First-principles data

Cs<sub>3</sub>AgAuI<sub>5</sub> [Cc, No. 9] by hybrid DFT (HSE06) → computed energy gap 3.04 eV
Na<sub>3</sub>Tl<sub>2</sub> [R-3m, No. 166] by DFT (PBEsol) → electron-phonon resistivity at 300 K along the direction of highest conductivity 29.64 micro-ohm cm, electrical resistivity anisotropy ratio (max/min) 2.71, electron-phonon resistivity at 77 K in the Ziman approximation 8.99 micro-ohm cm, temperature coefficient of the phonon-limited resistivity at 300 K 0.34 % per K, Drude transport lifetime τ<sub>tr</sub> at T = 300 K 6.2 fs, plasma frequency (PBEsol) 4.58 eV
OsB [P6<sub>3</sub>/mmc, No. 194] by DFT (r2SCAN) → volume 10.4 Å3/atom
NaCl-type LaP by hybrid DFT (HSE06) → computed E<sub>g</sub> (direct) 0.53 eV
CdI2-type SiS<sub>2</sub> [P-3m1, No. 164] by hybrid DFT (HSE06) → computed energy gap 2.22 eV
NiPd<sub>4</sub>GaSn<sub>2</sub> [I4/mcm, No. 140] by DFT (r2SCAN) → volume 15.8 Å3/atom
BaYAgSe3 [Cmcm] by r2SCAN+rVV10 → m<sub>h</sub>* along the heaviest direction 1.12 m_e, VB1–VB2 splitting at the VBM 0.08 eV, smallest splitting between the lowest and next conduction bands near the conduction band minimum 0.31 eV, closest approach in energy of the top valence band to the next lower band around the VBM 0.00 eV
Bi2MgI2 [R-3m] by DFT (r2SCAN) → density 5.88 g/cm³, E<sub>hull</sub> (compound itself excluded from the hull) 34 meV/atom, cohesive energy of the solid 2.46 eV atom⁻¹
TlIn(BO<sub>3</sub>)<sub>2</sub> [R-3, No. 148] by DD-r2SCANH with spin-orbit coupling → smallest vertical gap relative to the band gap E<sub>g</sub>, both from DD-r2SCANH 0.59 eV
Sr<sub>2</sub>FeO<sub>3</sub> [Immm, No. 71] by DFT (r2SCAN) → VB1–VB2 splitting at the VBM 1.00 eV
Na2PtCl6 [P21/c] by r2SCAN, of the electrons alone, at long wavelengths → birefringence 0.014, optical index n 1.894
ordered Ba<sub>0.5</sub>Ca<sub>0.5</sub>TiO<sub>3</sub> [Pmc2<sub>1</sub>, No. 26] by DFT (r2SCAN) (remark: without LO-TO splitting) → maximum zone-center phonon frequency (no LO-TO splitting) 832 cm^-1
BaSrNH [R-3m, No. 166] by r2SCAN+rVV10 → volume 20.9 Å3/atom
LaPtPb [P-62m, No. 189] by DFT (r2SCAN) → volume 25.0 Å3/atom
AgO [I41/a] by DFT (r2SCAN) → direction-averaged phonon thermal conductivity of the isotopically pure crystal at 300 K from the Boltzmann transport equation with r2SCAN 3.44 W/(m·K), proportion of heat-carrying phonon scattering due to four-phonon interactions in an r2SCAN BTE calculation at 300 K 13 %
Li5NCl2 [I-4m2] by r2SCAN+D4 → density 1.81 g/cm³, E<sub>hull</sub> (compound itself excluded from the hull) 28 meV/atom
Sr<sub>2</sub>AsI [R-3m, No. 166] by r2SCAN+rVV10 → computed energy gap 1.72 eV
Cu<sub>3</sub>Tl<sub>2</sub>Ga<sub>10</sub> [I4/mmm, No. 139] by DFT (PBEsol) → net magnetization 0.00 μ_B/atom
CrSi2-type HfSn<sub>2</sub> by DFT (r2SCAN) → volume 22.3 Å3/atom
SrCaPt [Pnma, No. 62] by DFT (r2SCAN) → mean absorption cross section per unit volume of a small sphere in water at wavelengths from 700 to 1350 nm 5.1 μm² per μm³, mean absorption cross section per unit volume of a small sphere in water at wavelengths from 400 to 700 nm 35.1 μm² per μm³
Ac2Zr3O9 [P-3c1] by DFT (r2SCAN) → ε<sub>inf</sub> 4.38, lowest zone-center optical phonon frequency -20 cm^-1, ω<sub>max</sub>(Γ) with LO–TO splitting 837 cm^-1
LiSr<sub>2</sub>GeN<sub>2</sub> [P2<sub>1</sub>/m, No. 11] by r2SCAN+rVV10 → volume 18.1 Å3/atom
Sr<sub>2</sub>CaWO<sub>6</sub> [I4/m, No. 87] by hybrid DFT (HSE06) → computed energy gap 4.60 eV [experiment: Sr2CaWO6 (P21/c): band gap = 3.6 eV (powder, diffuse reflectance)]
C<sub>3</sub>N<sub>4</sub> [P-6m2, No. 187] by hybrid DFT (HSE06) → computed E<sub>g</sub> (direct) 2.85 eV